Simulation summary

Sb2Se3 [No. 62], 2D sheet, 3-layer-thick film
functional: HSE06@PBE
ionization energy: 5.25 eV
experimental value: Sb2Se3 (orthorhombic, Pbnm setting, Pnma): ionisation energy 5.13 eV ((100) face, XPS valence band edge and secondary electron cut-off)

SnPtS4, 2D sheet
functional: HSE06
ionization energy: 6.77 eV

cubic CdTe [No. 216], (110) slab, 11.4 Å thick layer
functional: r2SCAN
ionization energy: 5.44 eV
experimental value: ionisation energy 5.8 eV ((110) face)

CdBrI, sheet, under -0.8% of biaxial strain in its plane
functional: PBEsol
remark: doubtful
ionization energy: 6.37 eV

ZnSnN2 [Pca21], (100) surface, 11.8 Å film
functional: PBE
ionization energy: 5.00 eV

hexagonal CdS, (10-10) slab, 14.5 Å thick layer
functional: vdW-DF2
ionization energy: 6.19 eV
experimental value: CdS (P63mc): ionisation energy 7.21 eV

monoclinic GaAlO3, (100) slab, 17.7 Å thick layer
functional: WC
ionization energy: 7.03 eV

Al4GeO8 [No. 12], (001) slab, 15.2 Å thick layer
functional: PBE
ionization energy: 6.59 eV